DFT results

- cubic zirconium(IV) carbide: DFT-PBE volume per atom 13.1 Å³/atom; vs expt.: volume 12.98 Å³/atom (298 K, diffraction)
- rhombohedral lanthanum yttriate (LaYO$_{3}$) in R32, No. 155, (10$\bar{1}$0) surface, 3.5 Å film: DFT-r2SCAN surface formation energy 0.77 J/m2
- Zr4TiC5 in C2/m, (100) surface, 4.7 Å film: PW91 (remark: doubtful: it includes the strain energy of another functional's geometry) surface formation energy 3.89 J/m2
- rhombohedral PbCdSSe (11$\bar{2}$0) surface in R3m, No. 160, 4.0 Å film: HSE06@PBE ionisation energy 5.63 eV
- orthorhombic NbMoS$_{4}$ in Pmma, No. 51, antimony substituting for niobium, 1 in 4: GFN1-xTB (tight binding) (remark: doubtful: it relaxed to a cell whose proportions differ from the given one's by over 8%) average DOS within approximately ±0.4 eV of the Fermi level 0.583 states/eV per atom
- orthorhombic HgGeSe$_{2}$ (1 0 0) surface in Pmn2$_{1}$, No. 31, 3.9 Å film: DFT-PBE CBM depth below vacuum 5.23 eV
- AlBNP in P3m1, neutral N vacancy, 36-atom cell, from the pure elements: PBE+D3 (remark: doubtful: it includes the strain energy of another functional's geometry) formation energy E$_{f}$ 3.37 eV
- SnSi3 in P3m1, (11-20) surface, 6.0 Å film, hydrogen-capped: DFT (LDA) calculated bandgap energy 2.00 eV
- monoclinic Cd$_{2}$GeSiO$_{6}$ in P2$_{1}$/c, No. 14: DFT-PBEsol effective mass of electrons 0.23 m_0
- monoclinic TiSn$_{2}$SiO$_{8}$ in C2/m, No. 12: DFT-PBE a 9.205 Å, cell length b 6.116 Å, c lattice constant 4.649 Å, calculated density 5.600 g cm⁻³, mean nearest-neighbour (NN) spacing 1.895 Å, cell angle beta (conventional cell) 90.41 °
- thorite (thorium(IV) silicate), lanthanum substituting for thorium, 1 in 8: DFT (LDA) calculated widest DOS gap near the Fermi level E$_{F}$ 4.912 eV, calculated electronic gap between occupied and empty levels 0.000 eV
- rhombohedral B$_{2}$NP in R3m, No. 160: HSE06@PBE calculated min. direct gap 2.262 eV